DFT results

We ran PET-OMat-S (machine-learned potential) on CIn2Ni6 (space group Fm-3m) and found that its V/N is 12.1 Å³/atom.
When N2Sn (space group Pa-3) is calculated with r²SCAN, the V/N is 11.0 Å³/atom.
We ran r²SCAN on BP2Ti6 (space group P-62m) and found that its V/N is 14.0 Å³/atom.
When β-BiF3 is calculated with r2SCAN+D4 (remark: doubtful: it relaxed to a cell whose proportions differ from the given one's by over 8%), the V/N is 13.6 Å³/atom. Measurements on BiF3 (Fm-3m) find a volume of 12.09 Å³/atom (295 K, diffraction).
When GeTi2 (space group P4/nmm) is calculated with PBEsol, the V/N is 15.8 Å³/atom.
When Ni5Ta (space group C2/m) is calculated with PBEsol, the V/N is 11.4 Å³/atom.
When Cu3La4Pt (space group Pmm2) is calculated with r²SCAN, the V/N is 25.2 Å³/atom.
When Bi2InSSbTe5 (space group Pm) is calculated with rev-vdW-DF2, the V/N is 31.9 Å³/atom.
When InBi (space group P4/nmm) is calculated with MACE-MPA-0 (machine-learned potential), the V/N is 31.8 Å³/atom. When InBi (P4/nmm) is measured, the volume is 29.88 Å³/atom (diffraction).
When NbW2Mo4 (space group I4mm) is calculated with PET-OMAD-S (machine-learned potential), the V/N is 15.7 Å³/atom.
We ran SevenNet-l3i5 (machine-learned potential) on Cr5RbS8 (space group C2/m) and found that its V/N is 19.2 Å³/atom. Measurements on it find a volume of 18.40 Å³/atom (diffraction).
We ran HSE12s+SOC on BiIn2Se (space group C2/m) and found that its V/N is 28.0 Å³/atom.
We ran r2SCAN+rVV10 on TiAl2 (space group P63/mmc) and found that its V/N is 15.7 Å³/atom. Experiment gives TiAl2 (Cmmm) a volume of 16.09 Å³/atom (diffraction).
When Al2FeTi (space group F-43m) is calculated with PBEsol, the V/N is 13.3 Å³/atom.
When CePPd (space group P6_3/mmc) is calculated with PBEsol, the V/N is 19.3 Å³/atom.
We ran EAM (force field) on Al2Co3Mo3 (space group R32) and found that its V/N is 14.8 Å³/atom.